Calculated properties

With r2SCAN, we obtain for Ta₅Mn₄Co [P4/mmm, #123] a lattice parameter a of 3.050 Å, a volumetric mass density of 13.85 g cm⁻³ and an average nearest-neighbour interatomic distance of 2.635 Å.
Calculations on LiNi₅ [Cmmm, #65] with MACE-MPA-0 (machine-learned potential) yield an E_form of 0.02 eV per atom.
Calculations on HfCuSiAs [P4/nmm, #129] with PBEsol yield a lattice parameter a of 3.622 Å, a length of lattice vector c of 9.503 Å, a volumetric mass density of 9.193 g cm⁻³ and an average nearest-neighbour interatomic distance of 2.571 Å. Experimentally, it has a = 3.634, c = 9.601 Å.
Calculations on Nb₂CoAl₄ [Cm, #8] (AFM stacking of FM (110) layers) with r2SCAN+rVV10 (remark: doubtful: it includes the strain energy of another functional's geometry) yield a relative energy (reference: run with ferromagnetic initial moments) of -21.67 meV per Co atom.
With r2SCAN+D3(BJ), we obtain for Cs2U2O7 [C2/m] (+2.25% biaxial strain in the (001) plane) a calculated direct band gap of 1.937 eV.
Calculations on La₂Pt₄InCd₃ [P-4m2, #115] with r2SCAN yield an E_form of -0.68 eV per atom.
With r2SCAN, we obtain for ordered Mo₀.₅W₀.₅Pt₂ [C2/m, #12] ((100) plane strained biaxially by +1.6%) a cell volume per atom of 15.5 Å3/atom.
Calculations on HfSnPt₂Se₈ [P2/m, #10] ((001) plane strained biaxially by +0.75%) with r2SCAN+rVV10 yield a lattice parameter a of 6.438 Å, a unit-cell edge length b of 3.791 Å, a length of lattice vector c of 11.78 Å, a volumetric mass density of 7.618 g cm⁻³, an average nearest-neighbour interatomic distance of 2.565 Å and a minimum first-shell distance around Sn of 2.659 Å.
With r2SCAN, we obtain for TiCoCu [I4mm, #107] ((001) plane strained biaxially by +1.6%) a cell volume per atom of 13.0 Å3/atom.
With r2SCAN, we obtain for TiAg [Imma] a cell volume per atom of 17.3 Å3/atom. Experiment gives TiAg (P4/mmm) a volume of 17.17 Å³/atom (diffraction).
Calculations on TlNaBi₂Ti₄O₁₂ [Amm2, #38] with r2SCAN (remark: doubtful) yield an orientationally averaged effective hole mass (harmonic average) of 1.247 m₀.
With HSE06, we obtain for GaSe2 [P1] (+2.4% uniaxial strain along [100]) a calculated E_gap of 1.54 eV.